First-principles data

half-Heusler TiCoSb by r2SCAN+D4 → longitudinal speed of sound 5.98 km/s, transverse speed of sound 3.37 km/s, Debye temperature 437 K [lab value: longitudinal speed of sound 5.699 km/s, transverse speed of sound 3.23 km/s (half-Heusler, ceramic), Debye temperature 416 K (polycrystal, from elastic constants, from speeds of sound)]
Ag by BLYP → longitudinal speed of sound 3.15 km/s, transverse speed of sound 1.36 km/s, Debye temperature 169 K [lab value: longitudinal speed of sound 3704 m/s (293 K), transverse speed of sound 1.61 km/s (polycrystal, 295 K), Debye temperature 226 K (from elastic constants, T to 0 K)]
Pb in Fm-3m by MS2 → longitudinal speed of sound 2.41 km/s, transverse speed of sound 1.06 km/s, Debye temperature 113 K [lab value: longitudinal speed of sound 1960 m/s, or 1.96 km/s (bulk material), transverse speed of sound 700 m/s (rolled), Debye temperature 88 K (fcc)]
InN by PBE+D3 → longitudinal speed of sound 5.40 km/s, transverse speed of sound 2.78 km/s, Debye temperature 369 K [lab value: Debye temperature 660 K (calorimetric, fit over narrow temperature range, heat capacity Debye fit)]
HfRh3 in Pm-3m by r2SCAN+D3 → longitudinal speed of sound 5.57 km/s, transverse speed of sound 3.10 km/s, Debye temperature 416 K [lab value: Debye temperature 400 K (Cu3Au type, calorimetric, annealed 3 h at 1700 °C, low-temperature specific heat)]
NdAlGe in I41md by LAK → longitudinal speed of sound 5.17 km/s, transverse speed of sound 3.13 km/s, Debye temperature 362 K
hcp Dy by GGA-PBEsol → longitudinal speed of sound 2.93 km/s, transverse speed of sound 1.70 km/s, Debye temperature 181 K [lab value: longitudinal speed of sound 2.96 km/s (298 K), transverse speed of sound 1.78 km/s, Debye temperature 155 K (calorimetric, fit at T near theta/2)]
AlSb by revPBE → longitudinal speed of sound 4.61 km/s, transverse speed of sound 2.68 km/s, Debye temperature 281 K [lab value: longitudinal speed of sound 4.91 km/s, transverse speed of sound 2.84 km/s, Debye temperature 292 K (referred to 0 K)]